Calculated properties

GGA-PBEsol run on Cs2NpBr6 (Fm-3m) (remark: not the ground state) finished: maximum local spin moment = 2.950 μB, Voigt–Reuss–Hill shear modulus = 5.53 GPa, E_VRH = 14.07 GPa, elastic stiffness constant C11 = 15.72 GPa, elastic stiffness constant C12 = 7.56 GPa, elastic stiffness constant C44 = 6.78 GPa
HSE run on CdCrSi4O10 (P4/ncc), in the MgCrSi4O10 lattice finished: maximum local spin moment = 3.203 μB
vdW-DF-cx run on MnHfF6 (R-3) finished: maximum local spin moment = 4.622 μB
r²SCAN run on CaInVF6 (P312), -1% uniaxial strain along [0001] finished: maximum local spin moment = 1.856 μB, strain energy Es = 0.291 meV per atom, axial stress under uniaxial loading (tensile positive) = -0.202 GPa
GGA-PBEsol run on NiTa2O6 (P42/mnm) finished: maximum local spin moment = 1.538 μB; vs experimental value: ordered moment 1.6 μB (for Ni, 1.5 K, neutron powder diffraction)
MS1 run on MnAs2O6 (P-31m), parallel (FM) spin order finished: maximum local spin moment = 4.604 μB
rMS-RPBEl run on CrZn (P4/nmm), moments alternating up-down-up-down finished: maximum local spin moment = 0.000 μB
B3LYP run on Ag3RuF7 (Cm) finished: maximum local spin moment = 1.617 μB
GGA-PBEsol run on Ta2VFe3 (R-3m), spins 120° order finished: maximum local spin moment = 0.000 μB
r²SCAN run on CsNpAgS3 (Cmcm), +3.6% (001) biaxial strain, out-of-plane dimension fixed finished: maximum local spin moment = 3.188 μB
r²SCANh run on Li2MnSiSe4 (I-42m), +2.25% biaxial strain in the (001) plane finished: maximum local spin moment = 4.509 μB
GGA-PBEsol run on MnV2Te4 (Cm) (remark: doubtful) finished: maximum local spin moment = 2.963 μB
LDA run on VInF3 (Pm-3m) finished: maximum local spin moment = 2.042 μB
vdW-DF-cx run on C14H10Cl4FeO2S7 (P-1) finished: maximum local spin moment = 3.793 μB
HSE run on MnZn3Te4 (R3m), 120° spin spiral finished: maximum local spin moment = 4.423 μB
HSE run on MoAlF6 (Fm-3m) finished: maximum local spin moment = 2.627 μB